Simulation summary

PET-OMAD-S (machine-learned potential) predicts that MoW$_{6}$Ta (P2/m, #10) has a volume of 15.9 Å³/atom. PBE gives Ge$_{5}$Si$_{3}$ (P3m1, #156) a volume of 22.5 Å³/atom. PBE+U predicts that Fe$_{2}$Ca$_{4}$O$_{7}$ (Cmce, #64) has a volume of 13.0 Å³/atom. PBEsol predicts that TiSi$_{2}$ (Fm$\bar{3}$m, #225) has a volume of 17.0 Å³/atom. In experiments on TiSi2 (Fddd), the volume is 14.14 Å³/atom (diffraction). PET-OMat-S (machine-learned potential) gives In$_{4}$ZnMgO$_{8}$ (F$\bar{4}$3m, #216) a volume of 13.3 Å³/atom. rev-vdW-DF2 gives Re$_{2}$Mo$_{2}$SSe$_{7}$ (P3m1, #156) a volume of 19.8 Å³/atom. PBEsol predicts that ZrSi$_{2}$O$_{6}$ (C2, #5) has a volume of 15.7 Å³/atom. PET-MAD-S 1.6 (machine-learned potential) predicts that RbO$_{3}$Br (R3m, #160) has a volume of 18.1 Å³/atom.